{"compound": "Ba2ZrTiO6", "space_group": "P4/mmm", "system": "+4.5% shear strain between [001] and [110]", "method": "GGA-PBE", "hole conductivity effective mass (directional harmonic mean) [m_e]": 1.286, "strain energy per atom [meV/atom]": 8.918, "σ_shear [GPa]": 4.492}
{"compound": "TaVC2", "space_group": "P4/mmm", "method": "GGA-PBEsol", "Debye temperature Θ_D from the average sound velocity [K]": 705.3}
{"compound": "TaSbO5", "space_group": "Amm2", "method": "DFT-LDA", "hole conductivity effective mass (directional harmonic mean) [m_e]": 2.001}
{"compound": "CrTaO4 (chromium tantalate)", "space_group": "Cmmm", "system": "on the lattice of CrVO4", "method": "RPBE", "electronic DOS in a window of about ±0.2 eV centered on the Fermi energy [states/eV per atom]": 0.157, "electron spin polarization in an energy window around E_F [%]": 81.12, "largest local magnetic moment (spin contribution) [Bohr magnetons]": 2.609}
{"compound": "cubic LaAlO3", "space_group": "Pm-3m", "system": "-3% uniaxial strain along [110]", "method": "PET-OMAD-S (machine-learned potential)", "strain energy per atom [meV/atom]": 11.39, "uniaxial stress (tension positive) [GPa]": -11.35}
{"compound": "HfZr3S8", "space_group": "P4/mmm", "method": "MACE-MPA-0 (machine-learned potential)", "B_0 [GPa]": 103}
{"compound": "tetragonal tungsten trioxide", "space_group": "P4/nmm", "method": "r²SCAN", "relative total energy (P21/c phase taken as zero) [meV/atom]": 7.87}
{"compound": "zinc-blende tantalum carbide", "method": "GGA-PBEsol", "volume [Å³ per atom]": 14, "lab value": "TaC (Fm-3m): volume = 11.04 Å³/atom (diffraction)"}
{"compound": "Co2NiPtCu4", "space_group": "P4mm", "method": "GGA-PBE", "net spin moment [μB/atom]": 0.5}
{"compound": "Ga4PAs3", "space_group": "I-42m", "method": "PET-OMAD-S (machine-learned potential)", "ΔE_f [eV/atom]": -0.3}
{"compound": "AgBiO2", "space_group": "C2/m", "system": "+2.4% uniaxial strain along [001], other dimensions held", "method": "GGA-PBEsol", "⟨d_NN⟩ [Å]": 2.068, "distance from silver to the closest atom in its first coordination shell [Å]": 2.025, "maximum first-shell bond length around silver [Å]": 2.042}
{"compound": "VMo3P4", "space_group": "Pmm2", "system": "+3% uniaxial strain along [001], other dimensions held", "method": "LAK", "electronic DOS in a window of about ±0.2 eV centered on the Fermi energy [states/eV per atom]": 0.542}
{"compound": "MoSi2 (molybdenum disilicide)", "space_group": "P6/mmm", "method": "PBE+D2", "volume [Å³ per atom]": 14, "lab value": "MoSi2 (I4/mmm): volume = 13.42 Å³/atom (diffraction)"}
{"compound": "bridgmanite (magnesium metasilicate)", "space_group": "Pnma", "system": "+1.5% uniaxial strain along [100]", "method": "mBJ", "CBM effective mass [m_e]": 0.51}
{"compound": "Sn2NP", "space_group": "R-3m", "method": "GGA-PBE", "volume [Å³ per atom]": 18}
{"compound": "CaNb2O6", "space_group": "P42/mnm", "system": "-1.2% biaxial strain in the (001) plane", "method": "r²SCAN", "remark": "doubtful", "CBM effective mass [m_e]": 1.24}